DFT (LDA) run on Fe2VCSn (P4/mmm, tetragonal) (remark: not the ground state) finished: magnetic moment per atom = 0.78 μB/atom
DFT-PBEsol run on Ru8Ge (I4/mmm, tetragonal) finished: formation energy = 0.05 eV atom⁻¹
rVV10 run on ScSiSe3 (P-31m, trigonal) finished: elastic stiffness c33 = 37.06 GPa, elastic stiffness c44 = 8.38 GPa, Poisson's ratio from the Hill-averaged bulk and shear moduli = 0.260
DFT-PBEsol run on B2 NiTi (Pm-3m) finished: average volume per atom = 13.1 Å³/atom; vs experiment: NiTi (P21/m): volume 13.64 Å³/atom (diffraction)
r2SCAN+D3(BJ) run on C16H8N2 (P-1, triclinic) (remark: doubtful: two programs disagree under rVV10) finished: a = 3.764 Å; vs experiment: a = 3.798, b = 8.391, c = 9.099 Å (103 K, X-ray diffraction, on the paper's own axes)
HSE06+D3 run on HfSnS4 (C2/m, monoclinic), ε_biax = -3% in the (100) plane finished: d_max from Sn to its first coordination shell = 2.573 Å, ε_zz (z normal to the (100) plane) = 1.560 %
DFT-r2SCAN run on SnCd3Se4 (Pmmm, orthorhombic) finished: computed bandgap energy = 0.00 eV
MACE-MPA-0 (machine-learned potential) run on hcp Cu (P63/mmc), +3% biaxial strain in the (0001) plane (remark: without LO-TO splitting) finished: highest-frequency Γ mode without LO–TO splitting = 235 cm⁻¹
DFT-r2SCAN run on HfV2WO10 (P4, tetragonal), under 10 GPa pressure finished: optical absorption threshold at 10 per micron = 3.430 eV, RI at 589 nm = 2.722, k (589 nm) = 0.068, RI at 193 nm = 1.954
DFT-r2SCAN run on Nb2MoSe4Te2 (P3m1, trigonal) finished: density of states N(E) averaged over approximately E_F ± 0.2 eV = 0.347 states/eV per atom, electron spin polarization in an energy window around E_F = -48.04 %, largest on-site spin moment = 0.612 Bohr magnetons
OFR2 run on MgMnFe2N (P4/mmm) finished: magnetic moment per atom = 0.86 μB/atom
DFT-PBEsol run on CrCo2Ge (P4/mmm), at 2 GPa finished: ΔV/V_0 = -0.871 %